Crystal & Symmetry & System & measured & Method & Remark & Result \\
\hline
Al3In3P2N3Sb & No. 25 & (100) plane strained biaxially by +0.5% & - & MVS & - & average DOS within approximately ±0.4 eV of the Fermi level 0.194 states/eV per atom \\
NbPt5Pd2 & I4/mmm & - & - & LAK & - & calculated energy band gap 0.00 eV \\
NaLu2NbO6 & No. 14 & - & - & WC & doubtful: it includes the strain energy of another functional's geometry & E_form -3.19 eV per atom \\
C13H16Ru & P-1 & at 6 GPa & - & HSE06+D3(BJ) & doubtful: the cell isn't fully relaxed; without LO-TO splitting & highest optical phonon frequency at Γ 3297 cm⁻¹ \\
Ba2LaIrO6 & No. 12 & (001) plane strained biaxially by +0.5% & - & HSE06 & - & net spin moment 0.20 μB/atom \\
Y4InS3 & No. 139 & - & - & r²SCAN & - & V/N 23.5 Å^3/atom \\
Cu3In4Sn & No. 99 & - & - & PET-OMat-S (machine-learned potential) & - & E_form 0.09 eV per atom \\
Pb2Sc2O5 & No. 123 & - & - & mBEEF & - & m_e* 0.29 mₑ \\
Ta3Cr2 & No. 139 & - & - & BEEF-vdW & - & V/N 15.6 Å^3/atom \\
Ba2PtNi3 & No. 166 & -2% [0001] uniaxial strain & - & GGA-PBEsol & - & average DOS within approximately ±0.2 eV of the Fermi level 0.464 states/eV per atom; energy difference ΔE with respect to the unstrained lattice 2.019 meV/atom; applied uniaxial stress (σ > 0 for tension) -1.904 GPa \\
γ-CsPbI3 & No. 62 & - & - & HSE06 & - & calculated smallest direct gap 3.309 eV \\
CdSnAs2 & No. 40 & - & CdSnAs2 (chalcopyrite, I-42d): density 5.72 g/cm³ & r²SCAN & - & unit-cell parameter a 8.692 angstrom; cell length b 8.669 angstrom; lattice parameter c 12.13 angstrom; crystal density 5.536 g/cm^3; average nearest-neighbour interatomic distance 2.609 angstrom \\
CSe2 & No. 205 & - & - & r2SCAN+rVV10 & - & hole effective mass (harmonic mean over directions) 1.164 mₑ; Hill-averaged shear modulus G_H 3.71 GPa; Hill-averaged Young's modulus 9.62 GPa; elastic tensor component C11 11.63 GPa; elastic tensor component C12 6.07 GPa \\
GeSb6S10 & No. 166 & (0001) plane strained biaxially by -1.5% & - & HSE06 & - & calculated energy band gap 0.80 eV \\
Pb3Cd2S2Te3 & No. 8 & - & - & GW (G0W0@r2SCAN) & - & calculated smallest direct gap 1.386 eV \\
Rb2AsGeH & No. 11 & - & - & r²SCAN & - & B_0 22 GPa \\
WMo4Si3 & No. 140 & - & - & GGA-PBEsol & - & average DOS within approximately ±0.4 eV of the Fermi level 0.655 states/eV per atom \\
MgAg2TeSe4 & Imma & Imma order with 62% unlike pairs & - & r²SCAN & - & crystal density 6.374 g/cm^3; average nearest-neighbour interatomic distance 2.786 angstrom; unit-cell parameter a 7.951 angstrom; cell length b 11.25 angstrom; lattice parameter c 7.964 angstrom \\
Ni3Au2AgSb2 & No. 38 & - & - & PET-OMat-S (machine-learned potential) & - & V/N 17.3 Å^3/atom \\
Lu3ScSb4 & No. 221 & +3% [111] uniaxial strain & - & rMS-RPBEl & - & applied uniaxial stress (σ > 0 for tension) 1.708 GPa \\
CuAu-ordered CuInS2 & P-4m2 & - & CuInS2 (I-42d): volume 21.20 Å³/atom (diffraction) & LAK & - & V/N 22.2 Å^3/atom \\
As4S3Te3 & - & nanosheet, +3% in-plane biaxial strain & - & HSE06@PBE & doubtful & EA 5.13 eV \\
SiGe & No. 186 & - & - & HSE06 & - & calculated smallest direct gap 1.359 eV; Hill-averaged shear modulus G_H 63.42 GPa; Hill-averaged Young's modulus 152.5 GPa; elastic tensor component C11 176.7 GPa; elastic tensor component C12 46.58 GPa; elastic tensor component C13 32.30 GPa \\
KAuSe & No. 63 & - & - & HSE06 & - & calculated smallest direct gap 3.000 eV \\
CsTaAs2O8 & No. 12 & - & - & PET-MAD-S 1.6 (machine-learned potential) & - & V/N 18.0 Å^3/atom \\
V3Co & No. 223 & -3% [001] uniaxial strain & - & HSE06 & - & average DOS within approximately ±0.2 eV of the Fermi level 0.351 states/eV per atom; energy difference ΔE with respect to the unstrained lattice 14.71 meV/atom; applied uniaxial stress (σ > 0 for tension) -13.27 GPa \\
YSc3Sb3Te & No. 38 & - & - & GGA-PBEsol & - & V/N 25.5 Å^3/atom \\
FePt2Ga & No. 139 & +1% [001] uniaxial strain & - & PET-OMat-S (machine-learned potential) & - & energy difference ΔE with respect to the unstrained lattice 0.694 meV/atom; applied uniaxial stress (σ > 0 for tension) 1.583 GPa \\
Cs3TaO4 & Imm2 & - & - & HSE06 & - & m_e* 0.51 mₑ \\
SrPd2ZnAl & I-4m2 & - & - & GGA-PBEsol & - & V/N 19.5 Å^3/atom \\
Mg4ZnTe5 & No. 166 & - & - & vdW-DF & - & E_form -0.74 eV per atom \\
Ca2GaNbO6 & I4/m & - & - & MACE-MPA-0 (machine-learned potential) & - & V/N 12.0 Å^3/atom \\